{"formula": "tetragonal K2ZnSiO4", "sg": "I-4, No. 82", "xc": "DD-r2SCANH with spin-orbit coupling", "DD-r2SCANH minimum direct gap minus fundamental gap [eV]": 0.26}
{"formula": "trigonal Nd4PO4Cl", "sg": "P-3m1, No. 164", "xc": "HSE06", "remark": "4f levels left out", "computed E_gap [eV]": 1.17}
{"formula": "orthorhombic KVO2(OH)2", "sg": "Fdd2, No. 43", "xc": "HSE06", "formation enthalpy [eV atom⁻¹]": -1.89}
{"formula": "rhombohedral Rh3Te8", "sg": "R-3, No. 148", "case": "(02-21)-oriented surface", "xc": "RPBE", "O adsorption energy (RPBE) [eV]": 1.62, "RPBE adsorption energy of CO [eV]": -0.92, "RPBE adsorption energy difference ΔE_O − ΔE_CO [eV]": 2.54}
{"formula": "cubic CaYPd2", "sg": "Fm-3m, No. 225", "xc": "PBE", "volume [Å³ per atom]": 21.7}
{"formula": "(P, O)-codoped MoS2 (10^18.5 and 10^16.6 cm⁻³, respectively) grown at 1100 °C with anion share 0.65 under a hydrogen partial pressure of 10^−4 bar and post-annealed at 600 °C", "xc": "r2SCAN", "remark": "hydrogen from H2 or its compound with the anion, whichever gives it the lower chemical potential; an upper limit", "log₁₀(compensating charge density/cm⁻³)": 12}
{"formula": "Cs2CuI3", "sg": "Cmcm", "case": "Ba on Cs's site", "xc": "HSE06", "E_A − E_VBM of the defect (HSE06) [eV]": 3.79}
{"formula": "orthorhombic LaIrSi2", "sg": "Cmcm, No. 63", "case": "(021)-oriented surface", "xc": "r²SCAN", "workfunction [eV]": 2.84}
{"formula": "cubic Au2ZrAl", "sg": "Fm-3m, No. 225", "xc": "r²SCAN", "volume [Å³ per atom]": 18.1}
{"formula": "RhTe", "sg": "P63/mmc", "xc": "r2SCAN+rVV10", "volume [Å³ per atom]": 19.7, "expt.": "volume 19.51 Å³/atom (diffraction)"}
{"formula": "−1% strained NC-Si-CH2-Si-H dimer structure", "xc": "PBE", "destabilisation due to strain and steric congestion [eV per dimer]": 0.37, "ionization potential [eV]": 6.35}
{"formula": "HS-Si-Si(O)-CH3 dimer configuration at ε = −0.5%", "xc": "PBE", "destabilisation due to strain and steric congestion [eV per dimer]": 1.02, "ionization potential [eV]": 4.50}